DFT results

Q: What does DFT-PBEsol give for MnFeCoNi$_5$ (Pmm2) (+0.5% biaxial strain in the (001) plane)?
A: The distance from Mn to its farthest first-shell neighbor is 2.499 angstrom and the (001) out-of-plane strain is -0.597 %.

As measured, SrFCl (P4/nmm) has a volume of 19.74 Å³/atom (diffraction).
Q: What does DFT-PBE give for PbFCl-type SrFCl?
A: The V/N is 20.1 Å³/atom.

Q: What does DFT-PBE give for Li$_4$AsF (R$\bar{3}$m)?
A: The V/N is 13.6 Å³/atom.

Q: What does PET-MAD-S 1.6 (machine-learned potential) give for TiNbN2 (C2/m) (-1.5% uniaxial strain along [010])?
A: The V/N is 10.1 Å³/atom.

Task: estimate the LAK result for La$_2$ScAlO$_6$ (P4/mcc) (remark: doubtful: it includes the strain energy of another functional's geometry).
Answer: ΔE vs. I4/m order 24.64 meV per atom

Task: estimate the hybrid DFT (HSE06) result for AlBNAs (P$\bar{6}$m2).
Answer: theoretical VBM–CBM gap 1.00 eV

In experiments on unstrained LiBr (NaCl structure, Fm-3m), the band gap is 7.6 eV.
Task: estimate the PBE0 result for LiBr (lithium bromide) (P6$_3$/mmc) (-2% biaxial strain in the (10-10) plane).
Answer: theoretical minimum direct energy gap 6.866 eV

Q: What does DFT-PBEsol give for Al2PAs (Pm)?
A: The m$_e$* is 0.31 mₑ.

Q: What does RPBE give for InAlAsBi (Pmm2) (-3% biaxial strain in the (100) plane, other dimensions held)?
A: The theoretical VBM–CBM gap is 0.00 eV.

Q: What does AM05 give for NiCuZn2 (Pmmm) (remark: without LO-TO splitting)?
A: The highest Γ-point phonon frequency is 252 cm-1.

Q: What does DFT-PBEsol give for Pb$_2$TiSnO$_6$ (P4mm) (+1% biaxial strain in the (001) plane)?
A: The V/N is 13.1 Å³/atom.

Task: estimate the DFT-PBE result for CoNiGeSi (P2$_1$) (-1.5% biaxial strain in the (010) plane).
Answer: distance from Si to its farthest first-shell neighbor 2.857 angstrom and (010) out-of-plane strain 1.639 %

Task: estimate the PET-OMAD-S (machine-learned potential) result for SnSi$_2$Ge$_3$ (P3m1) (+2.4% uniaxial strain along [1-100]).
Answer: elastic strain energy 3.764 meV per atom and applied uniaxial stress (σ > 0 for tension) 2.132 GPa

Task: estimate the DFT-PBEsol result for GeSiO$_4$ (P2$_1$).
Answer: lattice parameter a 4.994 angstrom, unit-cell parameter b 5.033 angstrom, cell parameter along the c axis 7.034 angstrom, ρ$_{calc}$ 3.094 g/cm³, avg. NN distance r$_{NN}$ 1.665 angstrom and angle between the a and c axes of the conventional cell 90.23 deg

Q: What does DFT (r2SCAN) give for AgO (silver(II) oxide) (P4$_2$/mmc) (+1.5% biaxial strain in the (001) plane, other dimensions held)?
A: The min. optical phonon freq. at Γ (imag. as negative) is 118.3 cm-1.

Q: What does MACE-MPA-0+D3(BJ) (machine-learned potential) give for CdZnSn$_2$O$_6$ (R3)?
A: The bulk modulus B$_0$ is 143 GPa.

Task: estimate the DFT-PBE result for CuFe$_7$C$_2$ (P4/mmm) (-0.5% biaxial strain in the (001) plane) (remark: doubtful: it includes the strain energy of another functional's geometry).
Answer: elastic strain energy 10.64 meV per atom

In experiments on LaFeO3 (orthorhombic perovskite, Pnma), a = 5.565, b = 7.855, c = 5.556 Å (Pnma setting, powder X-ray diffraction, on the paper's own axes). In experiments on unstrained LaFeO3 (perovskite, Pnma), the density is 6.631 g/cm³ (from unit-cell volume).
Task: estimate the DFT-PBEsol result for LaFeO$_3$ (lanthanum ferrite) (Pnma) (+0.75% biaxial strain in the (010) plane).
Answer: lattice parameter a 5.427 angstrom, unit-cell parameter b 7.576 angstrom, cell parameter along the c axis 5.488 angstrom, ρ$_{calc}$ 7.146 g/cm³, avg. NN distance r$_{NN}$ 2.034 angstrom and minimum first-shell coordination distance d$_{min}$ of Fe 1.922 angstrom

When HgO (Pnma) is measured, the bulk modulus is 44 GPa (powder, high-pressure X-ray diffraction).
Task: estimate the MACE-MPA-0 (machine-learned potential) result for HgO (P3121).
Answer: bulk modulus B$_0$ 28 GPa

Task: estimate the DFT-PBEsol result for CdZnSnO$_4$ (Imma) (-1.5% uniaxial strain along [100]).
Answer: V/N 12.7 Å³/atom

Q: What does DFT-PBEsol give for PbCl2-type ytterbium dihydride (-1% uniaxial strain along [100]) (remark: 4f levels left out)?
A: The elastic strain energy is 0.252 meV per atom and the applied uniaxial stress (σ > 0 for tension) is -0.662 GPa.

Task: estimate the revTPSS result for cubic perovskite lead hafnate.
Answer: m$_e$* 0.26 mₑ

Task: estimate the PET-OMAD-S (machine-learned potential) result for Ni3Cu3Sn2 (Pm) (+4.5% shear strain between [010] and [001]).
Answer: elastic strain energy 4.573 meV per atom and shearing stress (τ) 2.407 GPa

Task: estimate the DFT (r2SCAN) result for HfTaSi$_3$Ge (Cm).
Answer: DOS within ~0.4 eV of E$_F$ 0.375 states/eV per atom

Q: What does PET-MAD-S 1.6 (machine-learned potential) give for K2Ag2SeTe (P4mm)?
A: The V/N is 28.2 Å³/atom.

Q: What does optB88-vdW give for CdZnTe$_2$ (Cm) (-3% biaxial strain in the (001) plane)?
A: The m$_e$* is 0.07 mₑ.

Task: estimate the PET-MAD-S 1.6 (machine-learned potential) result for Li$_5$NCl$_2$ (R$\bar{3}$m) (+1.5% uniaxial strain along [1-100]).
Answer: V/N 13.7 Å³/atom

Q: What does PBE+D3(BJ) give for WSTe (P-6m2) (at 6 GPa)?
A: The lattice parameter a is 3.248 angstrom, the cell parameter along the c axis is 12.37 angstrom, the ρ$_{calc}$ is 10.09 g/cm³, the avg. NN distance r$_{NN}$ is 2.548 angstrom, the minimum first-shell coordination distance d$_{min}$ of Te is 2.676 angstrom and the distance from Te to its farthest first-shell neighbor is 2.676 angstrom.

Task: estimate the rigid-ion Morse (force field) result for B1 magnesium oxide (+1.2% biaxial strain in the (001) plane).
Answer: elastic strain energy 2.638 meV per atom and ⟨σ$_∥$⟩ (tension positive) 3.583 GPa

Q: What does DFT-PBEsol give for LiSi$_2$N$_3$ (Cmc2$_1$)?
A: The V/N is 9.7 Å³/atom.

Q: What does DFT-PBEsol give for Ti$_3$MoSi$_3$Ge (Pmm2) (+0.8% biaxial strain in the (100) plane)?
A: The DOS within ~0.2 eV of E$_F$ is 0.598 states/eV per atom, the elastic strain energy is 0.930 meV per atom and the ⟨σ$_∥$⟩ (tension positive) is 1.583 GPa.

Q: What does PBE+U give for Na$_4$CrF$_7$ (F$\bar{4}$3m)?
A: The net magnetic moment μ is 0.25 μ_B/atom.